Calculated properties

W3Ge2Si4(010) surface (C2/m), slab thickness = 9.2 Å | PW91 | density of electronic states g(E) within roughly 0.2 eV on either side of the Fermi level: 0.564 states/eV per atom
Ba2LaCu2TlO7 (Pmm2), neutral O vacancy (site 4 of 4), 26-atom cell | PBEsol | mean radial shift ⟨Δr⟩ of the defect's first neighbours (negative if inward): 0.132 Å | largest displacement magnitude among host-lattice atoms: 0.647 Å
cristobalite-like GeSe2 (I-42d), (110) surface, 8.2 Å film | PBEsol | average nearest-neighbor distance ⟨dNN⟩: 2.298 Å | film thickness (nucleus to nucleus): 8.004 Å | smallest interatomic separation: 2.165 Å
niobium vanadium oxide (NbVO5) (Cm), neutral Nb on the vanadium site (Nb_V), 28-atom cell, chemical potentials of the pure elements | PBEsol | formation enthalpy: -1.23 eV
cassiterite (SnO2), (100) surface, slab thickness = 9.5 Å | revPBE | theoretical VBM–CBM gap: 1.71 eV [measured: bulk SnO2 (P42/mnm): band gap 3.6 eV (300 K, optical)]
TeSe (P3221), substitutional Sb on the Se site (Sb_Se), (0001)-oriented, in-plane biaxial strain of +1.6%, 1 of 12 sites doped | LDA | substitution energy: 0.08 eV
ordered Hf0.75Zr0.25O2 (I-42m), neutral Cu interstitial (Cu_i), 24-atom cell, chemical potentials of the pure elements | PBE | formation enthalpy: 5.51 eV
ordered Si0.5Ge0.5O2 (C2221) | r²SCAN | mean atomic volume: 14.3 Å³/atom
ordered Hf0.5Zr0.5O2 (Pc), substitutional N on the O site (N_O) (site 4 of 4), on 1 of 16 sublattice sites | PBEsol | theoretical largest Eg near the Fermi energy: 2.561 eV | theoretical occupied-unoccupied gap: 0.435 eV
KAlMo2O8 (P-3m1) | PBE | mean atomic volume: 16.6 Å³/atom
TaNb4CN4 (P3m1) | PBE | lattice parameter along the a axis: 2.978 Å | unit-cell edge length c: 14.40 Å
Bi2O2Se (I4/mmm), P substituting for Se, 1 in 5 | PBE | lattice parameter along the a axis: 3.912 Å | unit-cell edge length c: 12.48 Å | average nearest-neighbor distance at the 20-coordinate dopant site: 3.568 Å | lattice volume change on a per-atom basis: -0.163 %
Pb4TeSSe2 (P4mm), (110) surface, 6.1 Å film | HSE06 | theoretical VBM–CBM gap: 1.62 eV
cubic LuH2, substitutional Ta on the Lu site (Ta_Lu), on 1 of 8 sublattice sites | r²SCAN+SOC | density of electronic states g(E) within roughly 0.4 eV on either side of the Fermi level: 0.189 states/eV per atom
corundum-type In2O3 (R-3c), (0001) surface, 4.9 Å film | PBEsol | electron affinity: 4.41 eV [measured: In2O3 (Ia-3): electron affinity 4.5 eV]
RbZn4As3 (P4/mmm), neutral Zn vacancy, 32-atom cell, from the pure elements | PET-MAD-S 1.6 (machine-learned potential) | formation enthalpy: 1.38 eV